{"formula": "orthorhombic calcium tin oxide", "case": "S_O center (next to 2 Ca and 2 Sn), 1 of 24 replaced", "xc": "PBE0-1/3", "calculated max. energy gap near EF [eV]": 4.780, "calculated E_LUMO − E_HOMO [eV]": 4.780, "expt.": "undoped CaSnO3 (Pnma): optical gap = 4.44 eV (at an unstated temperature)"}
{"formula": "Ca2AgIn", "sg": "Pmma", "xc": "r2SCAN meta-GGA", "remark": "doubtful", "D(E) averaged from about 0.2 eV below to about 0.2 eV above EF [states/eV per atom]": 0.580}
{"formula": "Cd2ZnSeTe2", "sg": "P3m1, trigonal", "xc": "SCAN0", "calculated max. energy gap near EF [eV]": 1.818, "calculated E_LUMO − E_HOMO [eV]": 1.818}
{"formula": "Nb5Si2P", "sg": "Fmmm, orthorhombic", "case": "neutral Va_Nb center (4-fold site), relative to the pure elements, supercell of 32 atoms", "xc": "WC", "remark": "doubtful: it includes the strain energy of another functional's geometry", "formation energy E_f [eV]": 2.06}
{"formula": "Fe5Co3B8", "sg": "Pm, monoclinic", "case": "neutral Va_Co center (site 2 of 3), relative to the pure elements, supercell of 32 atoms", "xc": "vdW-DF-C09", "remark": "doubtful: it includes the strain energy of another functional's geometry", "formation energy E_f [eV]": 2.10}
{"formula": "Sr2MgNiIn6", "sg": "P-3m1, trigonal", "case": "(10-10) facet, 12.0 Å thick", "xc": "BEEF-vdW", "remark": "doubtful: the cells may differ in a second way, such as a distortion that only some of them made, so their differences needn't come from the stated change", "workfunction [eV]": 3.33}
{"formula": "V2Te9", "sg": "C2/c", "case": "neutral F interstitial, 44-atom cell", "xc": "PBEsol+DMFT", "remark": "doubtful: the cells may differ in a second way, such as a distortion that only some of them made, so their differences needn't come from the stated change", "highest long-lived on-site d-electron moment in the paramagnetic (PM) phase [μB]": 1.631, "highest instantaneous on-site magnetic moment of the d electrons [μB]": 2.288}
{"formula": "ScAuOSe", "sg": "P21, monoclinic", "case": "neutral Va_O center (site 1 of 2), relative to the pure elements, supercell of 32 atoms", "xc": "r2SCAN meta-GGA", "formation energy E_f [eV]": 6.15}